Simulation summary

Formula, Symmetry, Case, Method, Result, experiment
As1 Ga3 In1 P3, R3m, -, HSE12s, calculated minimum vertical band gap 1.173 eV, -
Cu1 Hf1 In1, Immm, -, vdW-DF2, DOS near E_F (about ±0.2 eV) 0.749 states/eV per atom, -
Mg2 Sr1 Zn2, I4/mmm, -, PET-MAD-S 1.6 (machine-learned potential), c44 26.56 GPa; ν_VRH 0.308, -
Cu1 Li1 Mg1 S4 Sn1, I-4, "biaxial ε_∥ = +3%, (001) plane", PBEsol, softest optical mode frequency at q = 0 (negative if unstable) 81.41 cm-1, -
Mo3Pt2Cu3, P-4m2, -, PBEsol, softest optical mode frequency at q = 0 (negative if unstable) 96.70 cm-1; phonon resistivity ρ_ph perpendicular to c at room temperature 25.12 micro-ohm cm; phonon-limited electrical resistivity ρ_c at room temperature 73.45 micro-ohm cm; electron-phonon mass enhancement parameter λ 0.386; electron mean free path (EMFP) at room temperature 5.068 nm, -
Hf1 Se9 Sn4 Te1, P3m1, -, rVV10, bulk modulus 34 GPa, -
Mo5 Pt1, Cmmm, -, r2SCAN, DOS near E_F (about ±0.2 eV) 0.955 states/eV per atom; orientationally averaged unscreened plasma frequency 4.965 eV; ρ × λ (directional average) 8.553 10⁻¹⁶ Ω m², -
Hf1 O3 Sn1, P2_1/m, -, PBEsol, mean atomic volume 14.3 A^3/atom, -
Cd1 Hg3 Se6 Zn2, P3m1, -, PET-MAD-S 1.6 (machine-learned potential), E_form -0.52 eV atom⁻¹, -
Al1 Sn1 Ti6, P4/mmm, -, HSE06, DOS near E_F (about ±0.2 eV) 0.767 states/eV per atom, -
Ba1 I1 K1 O6 Sr1, R3, -, CAM-B3LYP, calculated minimum vertical band gap 7.015 eV, -
C1 Si1 Sn8, I-4, -, HSE06, VRH shear modulus G 35.96 GPa; VRH Young's modulus 89.06 GPa; c11 97.11 GPa; c12 31.50 GPa; c13 40.30 GPa; c33 92.44 GPa, -
Cs2NaAlBr6, Fm-3m, -, r2SCAN, highest zone-center phonon frequency of the computed cell 275.7 cm-1, -
Na3MnH6, R-3, -, HSEsol, net spin moment 0.20 μB/atom, -
Pd2 Ti1, I4/mmm, -1% uniaxial strain parallel to [001], PBEsol, calculated band gap 0.00 eV, -
C1 O2, R-3m, at 1.5 gigapascals, HSE06+D3, mean atomic volume 13.4 A^3/atom, "C1 O2 (Pa-3) at ambient pressure: volume 14.82 Å³/atom (150 K, diffraction)"